- Li5CrI8 (Cmmm, #65): r²SCAN+rVV10 (remark: the magnetic order is undecided) max. atomic moment 3.10 μB, spontaneous magnetization 0.09 T, FM stabilisation energy against the most favourable competing order 0.0 meV per magnetic atom
- CeFe2Si2 (I4/mmm, #139), no spin: r²SCAN formation enthalpy -0.46 eV per atom
- Ta4Os4Ir5Pt3 (P-42m, #111): GGA-PBE E_compound − E_competing phases 13 meV/atom
- KTl3(CO3)Cl2 (Pm, #6): r²SCAN+rVV10 shear modulus 10 GPa, modulus of elasticity in tension 27 GPa
- yavapaiite (potassium iron(III) sulfate): r²SCAN+U V/N 13.8 Å³/atom; vs measured: volume = 13.74 Å³/atom (diffraction)
- Mn3Ni4Al (Im-3m): r²SCAN FM stabilisation energy against the most favourable competing order 64 meV per magnetic atom
- TlCaBr3 (Cmcm): an optimally tuned hybrid (PBE-based, with a spin-orbit correction) theoretical difference between the minimum direct gap and the fundamental gap with the optimally tuned hybrid functional 0.17 eV
- Rb2HgTe2 (Ibam, #72): GGA-PBE magnetic moment 0.00 μ_B/atom
- GdCo2Si2 (I4/mmm, #139): r²SCAN shear modulus 105.1 GPa, modulus of elasticity in tension 256 GPa
- VIBr2 (Cmcm): r²SCAN+rVV10 ρ 4.57 g cm⁻³, E_compound − E_competing phases 25 meV/atom, atomization energy per atom 3.32 eV per atom
- Co2As3P3 (R-3, #148): r²SCAN formation enthalpy -0.36 eV per atom
- Cs3BP2 (C2/c, #15): r²SCAN+rVV10 magnetic moment 0.00 μ_B/atom
- CaEu3N2H2 (Cm): r²SCAN ρ 6.43 g cm⁻³, E_compound − E_competing phases 11 meV/atom, atomization energy per atom 3.79 eV per atom, density of states at the Fermi level 0.50 per eV per atom
- SrWO2N (Imma): GGA-PBE magnetic moment 0.00 μ_B/atom
- LiY2Tl (Fm-3m, #225): r²SCAN shear modulus 30.6 GPa, modulus of elasticity in tension 77 GPa
- KLuCo2O5 (P4/mmm, #123): r²SCAN linear response, Monte Carlo AFM transition temperature T_N from linear-response J_ij 926 K
- double perovskite Lu2NiIrO6: r²SCAN+U formation enthalpy -2.49 eV per atom
- La2Sn5 (Cmmm, #65): GGA-PBE V/N 28.6 Å³/atom; vs measured: volume = 27.70 Å³/atom (293 K, diffraction)
- Li5Mn6N6 (C2/m): r²SCAN theoretical electronic band gap 0.00 eV
- Sr2CrRuO6 (I4/m), transition: Curie: PBE force theorem, Monte Carlo Curie temperature from the magnetic force theorem 620 K
- TlFe2Te2 (Cmmm, #65): r²SCAN max. atomic moment 3.04 μB, spontaneous magnetization 0.00 T
- eta-AuSn4 (Ccce, #68): r²SCAN magnetic moment 0.00 μ_B/atom
- K3BeAlS4 (C2, #5): GGA-PBE formation enthalpy -1.22 eV per atom
- PtCrO4 (I41md): r²SCAN V/N 10.2 Å³/atom
- AgPbCuMn2Te4 (Cmc2_1, #36): a study of an altermagnet's splitting in HSE06 (with r²SCAN's k-mesh correction) (remark: from a coarse k-mesh) HSE06 mean altermagnetic band splitting 0.034 eV
- magnesium metasilicate post-perovskite (Cmcm, #63): HSE theoretical electronic band gap 7.10 eV; vs measured: MgSiO3 (enstatite, Pbca): band gap = 8.8 eV (300 K, normal-incidence specular reflectance)
- lithium iron(III) oxide (LiFeO2) (P-4m2, #115): r²SCAN+U formation enthalpy -1.92 eV per atom; vs measured: LiFeO2 (cubic, Fm-3m): formation enthalpy = -769 kJ/mol, or -1.993 eV/atom (298 K)
- rhenium trioxide (ReO3) (P6/mmm, #191): r²SCAN V/N 14.4 Å³/atom; vs measured: ReO3 (Pm-3m): volume = 13.02 Å³/atom (diffraction)
- Ta5W2Os2Cu (R-3m, #166): GGA-PBE V/N 16.4 Å³/atom
- LiOH·H2O (Cmc2_1, #36): r²SCAN+D4 ρ 1.55 g cm⁻³, E_compound − E_competing phases 74 meV/atom; vs measured: LiOH(H2O) (monoclinic, C2/m): density = 1510 kg/m³ (298 K)
- NaSnN (P63mc): vdW-DF3-opt2 V/N 17.5 Å³/atom; vs measured: volume = 17.44 Å³/atom (220 K, diffraction)
- CoSO3·H2O (P2_1/c, #14): r²SCAN+rVV10 formation enthalpy -1.18 eV per atom